Calculated properties

TaPtSe4 [P-3m1], P substituting for Se (next to 3 Pt), 1 in 16 by rev-vdW-DF2 => density of states within about 0.4 eV of the Fermi energy 0.444 states/eV per atom
Mn(110) [Fm-3m, cubic], 12.4-Å-thick slab by WC (remark: doubtful) => work function 4.45 eV [expt.: Mn (I-43m): work function 4.1 eV (photoelectric)]
InAlO3 [R3m], (11-20) surface, 11.5 Å film by HSEsol => calculated band gap 2.96 eV
K1 La1 O3 Pd1(100) [C2/m, monoclinic], 19.6-Å-thick slab by revPBE => CBM depth below vacuum 2.41 eV
PdSe2 [Pa-3] by vdW-DF-cx => density of states within about 0.4 eV of the Fermi energy 0.568 states/eV per atom
BC8 C(001), H-passivated thin film, t = 4.5 Å by rSCAN => CBM depth below vacuum 0.89 eV
Hf1 Pt3 Se4 Te4 [P3m1, trigonal], two-dimensional structure, number of layers: 2 by r2SCAN meta-GGA (remark: doubtful) => ionization potential (IP) 5.65 eV
SiO2 [P1], neutral O vacancy (site 7 of 8), 24-atom cell, Si-rich by PET-OMat-S (machine-learned potential) => ΔEf 1.34 eV
1T-SnSe2, two-dimensional structure, number of layers: 5 by r2SCAN+rVV10 => ionization potential (IP) 6.14 eV
Br1 Cl3 N4 Zr4, two-dimensional structure by DFT (PBE) (remark: doubtful) => ionization potential (IP) 6.55 eV
P, two-dimensional structure by DFT (PBEsol) => CBM depth below vacuum 4.28 eV
wurtzite MgO [P63mc], neutral O vacancy, 36-atom cell by DFT (PBE) => calculated largest energy gap near the Fermi level 2.147 eV, calculated highest occupied to lowest unoccupied eigenvalue gap 2.147 eV [expt.: undoped MgO (phase not stated): band gap 7.8 eV (bulk value, approximate)]
Cd2ZnSe3 [P3m1] by r2SCAN0 => calculated largest energy gap near the Fermi level 2.696 eV, calculated highest occupied to lowest unoccupied eigenvalue gap 2.696 eV [expt.: Cd2ZnSe3 (alloy, P63mc): band gap 1.99 eV (295 K, photoluminescence)]
Ag2 F5 Na3 [Immm, orthorhombic] by DFT (PBE) => hole effective mass mh* harmonically averaged over directions 1.944 m₀, G_VRH 17.11 GPa, Young's modulus (Voigt–Reuss–Hill average) 45.97 GPa
Hf1 S2 Se2 W1 [Pm, monoclinic] by PBE+D3(BJ) => density of states within about 0.4 eV of the Fermi energy 0.541 states/eV per atom
S2 Se1 Zr1 [Pm, monoclinic], two-dimensional structure, number of layers: 2 by rev-vdW-DF2 => cleaving energy 0.31 J m⁻²
Gd1 Pt3, (111) slab, about 9 Å thick, with scandium in place of the outermost gadolinium by DFT (PBEsol) => calculated band gap 0.00 eV
Al1 Ga4 N6 Y1 [Cm, monoclinic] by PBE0@PBE => calculated largest energy gap near the Fermi level 4.080 eV, calculated highest occupied to lowest unoccupied eigenvalue gap 4.080 eV
Al1 As2 In2 Sb1 [P3m1, trigonal] by DFT (PBEsol) => K0 54 GPa
B4 N3 P1(010) [Cm, monoclinic], 5.5-Å-thick slab by r2SCAN meta-GGA (remark: doubtful: the cells may differ in a second way, such as a distortion that only some of them made, so their differences needn't come from the stated change) => calculated band gap 3.16 eV
Mo1 Se1 Te1 [P-3m1, trigonal], two-dimensional structure, number of layers: 4 by HSE06@PBE => calculated minimum direct energy gap 1.836 eV
cubic BaTiO3 by HSEsol => calculated band gap 3.14 eV [expt.: band gap 3.41 eV (thermal gap from high-temperature equilibrium conductivity (above 600 C), conductivity minimum vs PO2)]
4H-SnS2 [P63mc], sheet, 2 layers by HSE06@PBE => calculated band gap 2.21 eV [expt.: bulk SnS2 (4-layer polytype, P63mc): band gap 2.22 eV (optical absorption)]
SnSi3O8 [C2/m] by HSE06@PBE => calculated largest energy gap near the Fermi level 5.552 eV, calculated highest occupied to lowest unoccupied eigenvalue gap 5.552 eV
CdZnO2 [P3m1], (11-20) surface, 10.1 Å film by DFT (PBEsol) => ionization potential (IP) 5.77 eV
LiAuI4 [P21/c] by PBE+D3(BJ) => hole effective mass mh* harmonically averaged over directions 0.990 m₀
ordered SnS0.5Se1.5 [P21/m, monoclinic], two-dimensional structure, number of layers: 2 by r2SCAN+D3(BJ) => hole effective mass mh* harmonically averaged over directions 0.382 m₀
N2 O1 Si1 Ti1 [Cc, monoclinic], neutral Ti vacancy (V_Ti), calculated in a cell of 40 atoms by DFT (PBEsol) (remark: doubtful) => M_tot per cell 2 Bohr magnetons
Ca1 F2(010) [Pmc21, orthorhombic], 16.7-Å-thick slab by vdW-DF-cx => ionization potential (IP) 7.94 eV [expt.: Ca1 F2 (Fm-3m): ionisation energy 11.96 eV (printed as work function, counted from valence band top)]
Mo1 Nb1(100) [Cmmm, orthorhombic], 12.9-Å-thick slab by WC (remark: doubtful) => density of states within about 0.2 eV of the Fermi energy 0.995 states/eV per atom
gray Se, neutral lattice vacancy (V_Se), vs. pure elements, 27 atoms/cell by PBE+D3 (remark: doubtful: it includes the strain energy of another functional's geometry) => ΔEf 1.22 eV
SbBr3 [C2/m], sheet, 1 layer by RPBE+D3 => calculated minimum direct energy gap 2.689 eV